Computed values

A two-dimensional crystal of In₆Se₅S (-1% uniaxial strain along a shortest lattice vector) was studied in PBEsol (remark: doubtful), where its electron affinity (EA) equals 4.37 eV. lead zirconate titanate 50/50 (Pb₂ZrTiO₆) (Imm2) was studied in LAK, where its reciprocal of the direction-averaged inverse hole effective mass equals 0.584 m0. Within CHGNet 0.3.0 (machine-learned potential), PtPdGeSi (P21/m) (+1% biaxial strain in the (100) plane, other dimensions held) is found to have a strain energy of -16.68 meV per atom and an average in-plane normal stress (+ tensile, − compressive) of 0.836 GPa. Ni₆Ge₂P (P6̄2m) (+2% biaxial strain in the (0001) plane) was studied in PBEsol, where its computed electronic band gap equals 0.00 eV. VTi₄CN₄ (Immm) (-1.5% biaxial strain in the (001) plane) was studied in GFN1-xTB (tight binding), where its volume equals 8.6 Å^3/atom. Nb₃Ta₃C₂N₄ (Pm) was studied in PBEsol, where its electronic density of states near the Fermi level (within about 0.4 eV) equals 0.245 states/eV per atom. MoHfN₂F₂ (P4̄m2) (on the lattice of HfZrN2F2) was studied in PBEsol, where its largest atomic spin magnetic moment equals 1.619 μ_B. Within r2SCAN, double perovskite RuLuBa₂O₆ (remark: not the ground state) is found to have a largest atomic spin magnetic moment of 2.064 μ_B. Experiment gives it an ordered moment of 2.06 μB (powder, for Ru, neutron diffraction). Ga3Al3As5Sb (P3m1) (-1% biaxial strain in the (0001) plane) was studied in PET-OMat-S (machine-learned potential), where its volume equals 24.3 Å^3/atom. AlBN₂ (C2/m) was studied in rev-vdW-DF2, where its computed electronic band gap equals 2.59 eV. CdZnTe2 (Cm) (+3% biaxial strain in the (001) plane) was studied in PBEsol, where its computed Eg^dir equals 0.727 eV. Within PBE, thortveitite-type indium digermanate (at 12 GPa) is found to have a unit cell dimension a of 6.628 Å, a lattice constant b of 8.539 Å, a cell parameter along the c axis of 4.905 Å, a calculated density of 5.924 g/cm3, a ⟨dNN⟩ of 1.819 Å and a shortest Ge–neighbor distance in the first coordination shell of 1.745 Å. Experimentally, In2Ge2O7 (C2/m) has a = 6.647, b = 8.773, c = 4.918 Å (300 K, X-ray diffraction, on the paper's own axes). Al₂AsBr (Cm) was studied in PBE+D3(BJ), where its calculated density equals 3.197 g/cm3, its ⟨dNN⟩ equals 2.437 Å, its unit cell dimension a equals 16.72 Å, its lattice constant b equals 3.935 Å, its cell parameter along the c axis equals 10.61 Å and its interaxial angle β in the conventional cell equals 111.3 °. ordered Mg₀.₅Zn₀.₅O (R3̄m) was studied in SevenNet-l3i5 (machine-learned potential), where its ΔE (vs. Cm phase) equals 36.39 meV per atom. Within PBEsol, trinickel disulphide (Ni₃S₂) (R32) is found to have an electronic density of states near the Fermi level (within about 0.2 eV) of 0.386 states/eV per atom. ordered Sn₀.₂₅Si₀.₂₅Ge₀.₅ (P4̄m2) (-1% uniaxial strain along [100]) was studied in PET-MAD-S 1.6 (machine-learned potential), where its volume equals 24.7 Å^3/atom.